DFT results

formula	space group	system	theory	remark	computed E_gap [eV]	measured
orthorhombic Pb3HgSeTe3	No. 38	-	HSEsol	-	0.40	-
tetragonal intermetallic AuInSn(110)	No. 107	11.6 Å thick	PBE	-	0.00	-
dititanium oxide	-	(10-10) surface slab, thickness ~10 Å, Ag replacing the outermost Ti atoms	HSE06	-	0.00	-
monoclinic InGa3AsPSb2(010)	No. 8	4.2 Å thick	LDA	-	1.32	-
trigonal chromium triiodide	No. 151	atomically thin sheet, 1-layer slab	LDA	-	1.09	CrI3 (R-3): optical gap 1.5 eV (film, 1 layer, differential reflectance)
tetragonal Cd3Hg2SeTe4	No. 119	-	r2SCAN	-	0.31	-
monoclinic Ge2SSe	No. 11	atomically thin sheet, layer count 3	HSE06@PBE	-	1.56	bulk Ge2SSe (alloy, Pnma): band gap 1.38 eV (polarised absorption and photoreflectance)
rhombohedral CsRbH2 (cesium rubidium hydride)	No. 166	-	PBEsol	-	2.23	-
monoclinic SnPtS4 (tin platinum sulfide)	No. 10	-	PBE+D3(BJ)	-	0.67	-
monoclinic WMoSeTe3	No. 6	atomically thin sheet, layer count 3	PBE0@PBE	-	1.80	-
cubic MgZn3O4 (magnesium zinc oxide)	No. 221	-	HSE06	-	2.77	Mg0.25Zn0.75O (alloy, wurtzite, P63mc): band gap 3.8 eV (film, 300 K, optical absorption)
orthorhombic cadmium antimonide	No. 61	-	WC	doubtful: the gap is so narrow that the bands may be crossed or inverted	0.04	band gap 0.5 eV
cubic SnSi7 (tin silicide)	No. 215	-	HSE06	-	0.75	-
SnSiO4	Pmn21	(100) surface, 6.0 Å film	PBE	doubtful: the cells may differ in a second way, such as a distortion that only some of them made, so their differences needn't come from the stated change	1.29	-
tetragonal Sc2InGaN4 (scandium indium gallium nitride)	No. 123	-	PBEsol	-	0.29	-
TiSnS2Se2	-	atomically thin sheet	HSE06	doubtful: the run may have ended in a false, metastable or unconverged electronic or spin state	0.00	-
rock salt magnesium oxide	-	-	B3LYP	-	6.66	band gap 7.8 eV (direct)
orthorhombic intermetallic TaMo(010)	No. 65	7.0 Å thick	PBEsol	-	0.00	-
monoclinic Nb3MoS8 (niobium molybdenum sulfide)	No. 8	-	rev-vdW-DF2	-	0.00	-
rock salt potassium hydride(110)	-	7.9 Å thick	LDA (VWN)	-	2.47	-
monoclinic SnHf2GeO8	No. 3	-	HSE06@PBE	-	4.82	-
monoclinic W2Mo2S5Se3	No. 8	atomically thin sheet, layer count 2	LDA	-	0.94	-
orthorhombic RuNiSi2 (ruthenium nickel silicide)	No. 31	(100) facet, 9.0 Å thick	HSE06	-	0.00	-
SrPtZnGa	R3m	-	revPBE	-	0.00	-